Ge5Si3 (P3m1, #156), (0001) biaxial strain, ε = +0.5% by GGA-PBEsol => calculated smallest direct gap 0.209 eV
MgZn3O4 (P3m1, #156), +2.4% equibiaxial strain in (0001), other strain components zero by GGA-PBE => lowest optical phonon at the zone centre (negative if imaginary) 76.84 cm⁻¹
CdSiMoO6 (P312), +1.2% uniaxial strain along [1-100] by GGA-PBEsol => mean transverse strain -0.447 %
SnSi4C5 (P3m1, #156) by GGA-PBEsol => lattice constant a 3.175 Å, lattice constant c 13.07 Å, density 4.238 g/cm³, mean distance to the nearest neighbour 1.903 Å, shortest distance from Si to its first shell of neighbours 1.845 Å, longest distance from Si to its first shell of neighbours 1.934 Å
CeTi2Si2Sb (P4mm, #99) by GGA-PBE => net magnetic moment 0.14 μB per atom
GeSb2Te4 (I-4m2, #119) by GGA-PBE => formation energy -0.01 eV per atom [lab value: GeSb2Te4 (phase not stated): formation enthalpy = -92 kJ/mol, or -0.136 eV/atom]
Sc2In2BN5 (R3m, #160) by PET-OMat-S (machine-learned potential) => formation energy -0.30 eV per atom
WMoIrAg (Pmm2) by DFT-LDA => longest distance from Mo to its first shell of neighbours 2.819 Å
Pt2Mo-type VNi2 (Immm), +1% uniaxial strain along [100] by SCAN => calculated band gap 0.00 eV
Ta2GeTe (Imm2, #44) by GGA-PBE => volume 19.8 Å³ per atom
1T-SnS2 by PBE0 => calculated smallest direct gap 3.167 eV [lab value: smallest direct gap = 2.88 eV (optical measurement)]
LiNbO3 (Pna2_1, #33) by GGA-PBEsol => lattice constant a 5.380 Å, lattice constant b 5.138 Å, lattice constant c 7.604 Å, density 4.671 g/cm³, mean distance to the nearest neighbour 1.914 Å, shortest distance from Li to its first shell of neighbours 1.984 Å [lab value: LiNbO3 (R3c): density = 4.7 g/cm³ (single crystal, trigonal 3m)]